Calculated properties

DFT (PBE) gives Cu5S4Y [No. 15] (treated as non-magnetic) a ΔEf of -0.63 eV/atom. r2SCAN meta-GGA predicts that black dioptase (copper(II) metasilicate) [No. 148] has an atomic volume of 15.6 Å3/atom. As measured, it has a volume of 15.50 Å³/atom (diffraction).